Computed values

DFT (PBEsol) predicts that NaH₃N₃C₃O₃Cl [R3m] ((0001) in-plane biaxial strain of -2.25%, no out-of-plane cell relaxation) has a total (electronic + ionic) dielectric constant of 4.
SOGGA predicts that WAg₅ [R32] has a N(E) within ~0.2 eV of EF of 0.970 states/eV per atom, a G_VRH of 46.42 GPa, a Young's modulus (Voigt–Reuss–Hill average) of 126.9 GPa, an elastic constant C11 of 249.3 GPa, an elastic constant C12 of 134.8 GPa and an elastic constant C13 of 104.1 GPa.
DFT (PBEsol) gives AgAu₅Zn₄ [C2/m] a calculated band-gap energy of 0.0 eV.
PET-OMat-S (machine-learned potential) gives In₂O₃ (diindium trioxide) [C2/m] a mean atomic volume of 13 Å3/atom. As measured, In2O3 (R-3c) has a volume of 12.61 Å³/atom (diffraction).
HSE06 hybrid DFT gives Ag₃WO₃F₃ [R3] a mean atomic volume of 15 Å3/atom.
DFT (PBEsol) predicts that Cs₃KH₄ [Pm3̄m] has a B0 of 11 GPa.
DFT (PBEsol) predicts that Sr₂BiSbO₆ [C2/m] has an effective mass of electrons of 0.45 m_0.
HSE06 hybrid DFT gives Ga₃AlP₃Sb [Cm] a cell parameter a of 13.20 Å, a b-axis length of 3.982 Å, a lattice parameter c of 6.905 Å, a density of 4.189 g/cm³, an average nearest-neighbor distance of 2.395 Å and a conventional unit-cell parameter β of 100.0 °.
DFT (PBEsol) predicts that MnP-type NiSi [Pnma] (remark: without LO-TO splitting) has an ω_max(Γ) of 413 cm-1. When NiSi (Pnma) is measured, the highest zone-centre phonon is 398 cm⁻¹ (film, Raman scattering at room temperature).
r2SCAN meta-GGA predicts that Rb4I3BrF4 [Amm2] (+1.5% uniaxial strain along [001]) (remark: without LO-TO splitting) has an ω_max(Γ) of 254 cm-1.
DFT (PBEsol) predicts that gurimite (barium orthovanadate) has a lowest optical-branch frequency at the BZ center (negative for an imaginary mode) of 29.18 cm-1, an average ε∞ of 4.032, a direction-averaged n(0) of 2.008 and a linear birefringence (e-ray index minus o-ray index) of 0.013.
DFT (PBEsol) predicts that InGaBSb₃ [Cc] has a hole eff. mass (directional harmonic avg.) of 0.091 m_0, a G_VRH of 36.22 GPa, a Young's modulus (Voigt–Reuss–Hill average) of 90.54 GPa, a Poisson's ratio (Hill) of 0.250 and a calculated Vickers hardness (empirical relation) of 5.470 GPa.
HSE06+D3(BJ) gives TiWSSe₃ [P3m1] an elastic constant C33 of 77.77 GPa, an elastic constant C44 of 18.99 GPa and a Poisson's ratio (Hill) of 0.234.
DFT (PBEsol) gives Zn₅S₄Se [R3m] a lowest optical-branch frequency at the BZ center (negative for an imaginary mode) of 43.07 cm-1, an average ε∞ of 6.356, a direction-averaged n(0) of 2.521 and a linear birefringence (e-ray index minus o-ray index) of -0.006.
DFT (PBEsol) gives Zr2N [Pnnm] a mean atomic volume of 16 Å3/atom.
r2SCAN meta-GGA predicts that Hf₂Pd [I4/mmm] has a formation energy of -0.5 eV per atom.